- AsBGaN in P-6m2: PBE+D3(BJ) (remark: doubtful) mean electronic relative permittivity 12.59, long-wavelength refractive index (mean over directions) 3.548
- ordered InP0.5Sb0.5 in P3m1, neutral antimony vacancy defect (VSb) (site 2 of 2), simulation box of 32 atoms: rSCAN theoretical gap between filled and empty levels 0.000 eV
- HfMoN2(11-20) in P-6m2, slab thickness = 5.4 Å: DFT-PBEsol theoretical band gap 0.00 eV
- CrCuS2 in R3m, neutral copper on the chromium site (CuCr), simulation box of 28 atoms: DFT (r2SCAN) net spin moment of the cell 16.03 μB, largest spin moment on one atom 3.021 μB
- BiInSe3, neutral indium vacancy defect (VIn) in a sheet, 35-site supercell, all Δμ = 0 relative to the elemental phases: DFT (r2SCAN) (remark: doubtful: it includes the strain energy of another functional's geometry) defect formation energy 4.61 eV
- ordered NbAs0.25P0.75 in Cm, silicon substitutional on phosphorus (SiP) (site 2 of 3), doped at 1 in 9, biaxially strained by +1% in the (001) plane (tetragonal {101}): DFT (LDA) (remark: doubtful) density of states within about 0.4 eV of the Fermi level 0.327 states/eV per atom
- 3C-CSi in F-43m: DFT-PBE lattice constant a 4.389 Å, density 3.151 g/cm³, mean distance to the nearest neighbour 1.900 Å, mean distance from Si to its 4 nearest neighbours 1.900 Å [observed: a = 4.36 Å (β (cubic)), density 3.21 g/cm³ (3C)]
- Bi2S3Sb2Te3 in Cm, nanosheet, 1-layer-thick film: HSE06@PBE theoretical smallest direct gap 1.559 eV
- Cs2Au2I3Br3 in Fmm2: DFT-PBE energy of formation -0.93 eV per atom
- Mn3Sn(0001) in P63/mmc, slab thickness = 4.3 Å: DFT (r2SCAN) (remark: doubtful: it includes the strain energy of another functional's geometry) surface energy 0.75 J/m²
- HfZrS3O in Amm2: DFT-PBE density of states within about 0.4 eV of the Fermi level 0.064 states/eV per atom
- SSe5Ti2W, nanosheet: PET-OMAD-S (machine-learned potential) energy of mixing from Ti3SSe5 and W3SSe5 as such sheets 23.98 meV/atom
- α-GeSe, nanosheet, N = 3 layers: DFT (LDA) (remark: doubtful) mean electron mass 0.16 electron masses
- CsRbSnIBr5 in Imm2: hybrid DFT (HSE06) (remark: doubtful: it includes the strain energy of another functional's geometry) energy of mixing from CsRbSnI6 and CsRbSnBr6 in the F-43m structure 3.778 meV/atom
- ordered In0.5Ga0.5Se in P-3m1, nanosheet, N = 2 layers: hybrid DFT (HSE06) electron affinity 4.04 eV
- C40 CrSi2(0001) in P6222, slab thickness = 8.5 Å: DFT-PBE (remark: doubtful) mean distance to the nearest neighbour 2.399 Å, distance between the film's outermost nuclei 6.481 Å, shortest distance between two atoms 2.341 Å
- HfPtSe2Te2 in Pm, nanosheet, N = 2 layers: PBE+D3(BJ) cleavage energy 0.56 J/m²
- orthorhombic ZnSiN2 in Pna21: PET-MAD-S 1.6 (machine-learned potential) volume 10.3 Å³ per atom
- tetragonal O2Zr(100), slab thickness = 3.6 Å: HSE06@PBE electron affinity 1.88 eV [observed: O2Zr (phase not stated): electron affinity 2.07 eV]
- Ge3N8Si2Sn in Pm, neutral germanium vacancy defect (VGe) (site 2 of 3), 28-site supercell, all Δμ = 0 relative to the elemental phases: PBE+D3 (remark: doubtful: it includes the strain energy of another functional's geometry) defect formation energy 8.16 eV
- Br3Cl3Cs2Ga2(110) in Fmm2, slab thickness = 7.5 Å: hybrid DFT (HSE06) electron affinity 2.54 eV
- As2In4PSb in Pmm2: revTPSS volume 29.4 Å³ per atom
- HfSTe in P3m1, neutral Te vacancy (site 1 of 4), 36-atom cell, from the pure elements: PBE+D3(BJ) defect formation energy 2.88 eV
- CuFe in P4/mmm: DFT-PBEsol lattice constant a 2.461 Å, lattice constant c 3.725 Å, density 8.790 g/cm³, mean distance to the nearest neighbour 2.461 Å, shortest distance between two atoms 2.461 Å
- Mo3NbW3 in R3m, neutral niobium vacancy defect (VNb), 28-site supercell, all Δμ = 0 relative to the elemental phases: DFT-PBEsol defect formation energy 4.00 eV
- Ga2AlN3 in P63mc: DFT-PBEsol theoretical widest gap near the Fermi level 2.458 eV, theoretical gap between filled and empty levels 2.458 eV [observed: Ga2AlN3 (alloy, P63mc): band gap 4.09 eV (film, photoluminescence peak)]
- Ti2TaCo3 in Cm, Nb substituting for Ta (11-fold site), 25% Nb: r²SCAN+rVV10 density of states within about 0.4 eV of the Fermi level 0.892 states/eV per atom
- CoMgZn3O5 in Imm2: DFT-PBE mean distance from Mg to its 6 nearest neighbours 2.130 Å
- C3Si8Sn in Cm: DFT-PBE density 3.057 g/cm³, mean distance to the nearest neighbour 2.058 Å, lattice constant a 15.96 Å, lattice constant b 3.049 Å, lattice constant c 11.21 Å, β of the conventional cell 130.9 °
- C8MoSi7 in R3m, gallium substitutional on silicon (GaSi) (site 5 of 7), x_Ga = 14.3%: GFN1-xTB (tight binding) (remark: doubtful: the average over energy may be far from the value at the Fermi level itself, and can even change the other way) density of states within about 0.4 eV of the Fermi level 0.135 states/eV per atom
- antifluorite Na2Se in Fm-3m: rSCAN theoretical band gap 2.53 eV
- C3Ta4 in R3m, chlorine substitutional on carbon (ClC) (site 1 of 3), substitution level 1/12: MACE-MPA-0 (machine-learned potential) substitution energy 3.86 eV